## rhombohedral ZnIn2S4 (R3m)
DFT-LDA results
V/N: 22.1 Å³ per atom
experiment: volume 22.65 Å³/atom (diffraction)

## Pb₂SSe (Cm)
DFT (PBE) results
V/N: 29.7 Å³ per atom

## Al₄Sb₃As (P-43m)
PET-OMat-S (machine-learned potential) results
V/N: 28.5 Å³ per atom

## alpha-PbO2-type GeO₂
rigid-ion Morse (force field) results
V/N: 9.3 Å³ per atom
experiment: GeO2 (P42/mnm): volume 9.26 Å³/atom (diffraction)